Simulation summary

With Stillinger-Weber (force field), we obtain for Cd4STe2Se (space group Pmm2) a bulk modulus B of 48 GPa.
With PET-MAD-S 1.6 (machine-learned potential), we obtain for a neutral Sb-on-Ge antisite in GeSb2Te4 (space group R3m) (28-atom cell, from the pure elements) (remark: doubtful: it includes the strain energy of another functional's geometry) a formation enthalpy of 0.02 eV.
Experiment gives NbN (phase not stated) a work function of 3.92 eV. Calculations on the (11-20) surface of WC-type NbN (space group P-6m2) (8.8 Å thick film) with PBEsol yield a workfunction of 4.16 eV.
With PBEsol, we obtain for the (110) surface of TiFe (space group Pm-3m) (12.4 Å film) (remark: doubtful) a workfunction of 4.50 eV.
Calculations on a neutral missing gallium atom (v_Ga) (site 2 of 2) in D022-TiGa3 (Ti-rich limit, 36-atom supercell) with PBEsol yield a formation enthalpy of 1.29 eV.
With r2SCAN, we obtain for the (110) surface of CsCl-type LiHg (4.6 Å thick film) a DOS within ~0.2 eV of EF of 0.574 states/eV per atom.
Measurements on GaAl3O6 (alloy, R-3c) find a band gap of 7.88 eV (film, XPS energy-loss onset). Calculations on gallium-site zinc (Zn_Ga) in GaAl3O6 (space group R3) (1-in-4 replacement) with HSE06 yield a theoretical max. energy gap near EF of 6.086 eV, a theoretical HOMO-LUMO gap of 0.000 eV, a total spin magnetic moment of the cell of 1 Bohr magnetons and a largest local spin magnetic moment μ_spin of 0.109 Bohr magnetons.
With MACE-MPA-0 (machine-learned potential), we obtain for Ge2ZrTiO8 (space group P2/m) an E_f of -2.51 eV/atom.
With r²SCAN+rVV10, we obtain for In3Al2As2P3 (space group Cm) (remark: doubtful: it includes the strain energy of another functional's geometry) an E_f of -0.46 eV/atom.
With HSE06@PBE, we obtain for the (010) surface of PbGeSSe (space group Pmn2_1) (11.5 Å thick film) a conduction band minimum below the vacuum level of 2.68 eV.
When bulk In (I4/mmm) is measured, the band gap is 0 eV (a metal, no gap). Calculations on the (10-10) surface of In (space group P6_3/mmc) (14.5 Å thick film) with PBE yield a theoretical bandgap of 0.00 eV.
Calculations on sodium-site magnesium (Mg_Na) in NaLiPt4 (space group F-43m) (1-in-4 replacement) with optB86b-vdW yield a DOS within ~0.4 eV of EF of 0.381 states/eV per atom.
Calculations on a sheet of As2O3 (space group Fdd2) (2 layers) with r²SCAN+D3(BJ) yield a conduction band minimum below the vacuum level of 2.03 eV.
With PBE, we obtain for the (110) surface of α-Sn (d_slab = 9.4 Å, hydrogen termination) a conduction band minimum below the vacuum level of 4.33 eV.
Measurements on CdO (halite structure, Fm-3m) find a density of 8.24 g/cm³ (calculated from X-ray cell). Calculations on wurtzite CdO (space group P63mc) with PBEsol yield an a-axis length of 3.638 Å, a c lattice constant of 5.686 Å, a density of 6.544 g/cm3, an average distance from each atom to its closest neighbor of 2.192 Å and a Cd–neighbour distance averaged over the 4 closest atoms of 2.198 Å.
Calculations on the (10-10) surface of Ba2TiNbS6 (space group P-3m1) (17.3 Å thick film) with LDA yield an average distance from each atom to its closest neighbor of 2.553 Å, a film thickness measured between the outermost atomic centers of 15.58 Å and a shortest interatomic distance of 2.341 Å.
With LDA, we obtain for nitrogen-site sulfur (S_N) (site 4 of 4) in Si2GeN4 (space group P2_1/m) (1-in-16 replacement) (remark: doubtful) a substitution energy of 3.68 eV.
Calculations on Ge2Sb2Se5 (space group P-3m1) with LDA (remark: doubtful: it includes the strain energy of another functional's geometry) yield an E_f of -0.23 eV/atom.
Calculations on the (001) surface of PtNi2 (space group Immm) (15.5 Å thick film) with MEAM (force field) yield a specific surface energy of 1.71 J/m^2.
Calculations on the (110) surface of LaSO (space group Cmce) (13.4 Å thick film) with PBEsol+D3(BJ) yield an ionization potential (IP) of 3.58 eV.
With revTPSS, we obtain for a two-dimensional crystal of MgI2O6 (space group P3) (1 monolayer) (remark: doubtful) an ionization potential (IP) of 8.84 eV.
Experimentally, undoped Ba2ZnTeO6 (12-layer polytype, R-3m) has a band gap of 3.52 eV (powder, UV-visible absorption). Calculations on zinc-site gold (Au_Zn) in Ba2ZnTeO6 (space group Fm-3m) (1-in-4 replacement) with PBEsol (remark: doubtful) yield a theoretical max. energy gap near EF of 0.425 eV.
Calculations on Cr substituting for Mo (site 3 of 3) in WMo3S8 (space group Pmm2) (16.7% Cr) with GFN1-xTB (tight binding) (remark: doubtful: it relaxed to a cell whose proportions differ from the given one's by over 8%) yield a theoretical max. energy gap near EF of 0.482 eV and a theoretical HOMO-LUMO gap of 0.482 eV.
With PBEsol, we obtain for the (010) surface of lautite (CuAsS) (space group Pnma) (5.6 Å thick film) a theoretical bandgap of 0.87 eV.
Calculations on hafnium-site scandium (Sc_Hf) in hexagonal HfB2 (1-in-8 replacement) with optB86b-vdW yield a DOS within ~0.4 eV of EF of 0.099 states/eV per atom.
Measurements on undoped SiO2 (amorphous, fused silica) find a band gap of 9.0 eV (298 K). With PBE, we obtain for a neutral missing silicon atom (v_Si) in SiO2 (space group I4/mcm) (24 atoms per supercell) a theoretical max. energy gap near EF of 4.089 eV and a theoretical HOMO-LUMO gap of 0.286 eV.
Calculations on Hf3Zr4ON6 (space group P1) (two widely spaced dopants) with r2SCAN yield a DOS within ~0.4 eV of EF of 0.313 states/eV per atom.
Calculations on a sheet of H2NiO2 (space group P-3m1) (4 layers) with HSE03 yield an ionization potential (IP) of 4.05 eV.
Calculations on a (100) slab of TiSi (approximately 11 Å thick) with r2SCAN (remark: doubtful) yield a DOS within ~0.2 eV of EF of 0.550 states/eV per atom.
With PET-MAD-S 1.6 (machine-learned potential), we obtain for phosphorus-site antimony (Sb_P) (site 4 of 4) in Al3P2As (space group P3m1) (1-in-16 replacement) a substitution energy of 1.50 eV.
Calculations on a neutral missing sulfur atom (v_S) in a sheet of WSSe (36-atom cell, chemical potentials of the pure elements) with PET-OMat-S (machine-learned potential) yield a formation enthalpy of 3.28 eV.
Calculations on Sn3GeSe4 (space group R3m) with HSE06 yield a theoretical bandgap of 0.00 eV.